First-principles data

Q: What does PET-MAD-S 1.6 (machine-learned potential) give for NiAs-type CuSn (+0.5% [0001] uniaxial strain) (remark: without LO-TO splitting)?
A: The top zone-centre optical mode is 219 cm⁻¹.

Q: What does DFT (PBEsol) give for L10 CuNi (under biaxial strain of -2.4% in the (001) plane) (remark: without LO-TO splitting)?
A: The top zone-centre optical mode is 291 cm⁻¹.

Task: estimate the DFT-LDA result for Al3P2As (P3m1) (-1.5% uniaxial strain along [0001]) (remark: without LO-TO splitting).
Answer: top zone-centre optical mode 449 cm⁻¹

Q: What does DFT (PBEsol) give for Al$_2$GaInN$_4$ (Pm, no. 6) (remark: without LO-TO splitting)?
A: The top zone-centre optical mode is 719 cm⁻¹.

Q: What does SevenNet-l3i5 (machine-learned potential) give for CaS$_6$Sb$_2$Ti (R3, no. 146) (remark: without LO-TO splitting)?
A: The top zone-centre optical mode is 319 cm⁻¹.

Task: estimate the DFT-LDA result for C$_2$CrTi (P4/mmm, no. 123) (remark: not the ground state; doubtful; without LO-TO splitting).
Answer: top zone-centre optical mode 746 cm⁻¹

Q: What does DFT (PBEsol) give for YSc (P-6m2) (-1.2% biaxial strain in the (0001) plane) (remark: without LO-TO splitting)?
A: The top zone-centre optical mode is 187 cm⁻¹.

Task: estimate the MACE-MPA-0 (machine-learned potential) result for ordered Ge$_{0.25}$Si$_{0.75}$ (Pmn2$_1$, no. 31) (under biaxial strain of +0.75% in the (001) plane) (remark: without LO-TO splitting).
Answer: top zone-centre optical mode 397 cm⁻¹
Measurements on Ge0.25Si0.75 (diamond-type random alloy, Fd-3m) find a highest zone-centre phonon of 502 cm⁻¹ (film, 300 K, Raman scattering).

Q: What does MACE-MPA-0 (machine-learned potential) give for CoFe$_6$Ni (P4/mmm, no. 123) (remark: without LO-TO splitting)?
A: The top zone-centre optical mode is 267 cm⁻¹.

Task: estimate the DFT (r2SCAN) result for CaLa2S4 (I-42d) (+2% biaxial strain in the (001) plane) (remark: without LO-TO splitting).
Answer: top zone-centre optical mode 283 cm⁻¹

Task: estimate the SevenNet-l3i5 (machine-learned potential) result for CoAuNi2Si4 (Pm) (remark: without LO-TO splitting).
Answer: top zone-centre optical mode 402 cm⁻¹

Task: estimate the DFT (PBE) result for HfO$_8$W$_3$ (C2/m, no. 12) (remark: without LO-TO splitting).
Answer: top zone-centre optical mode 705 cm⁻¹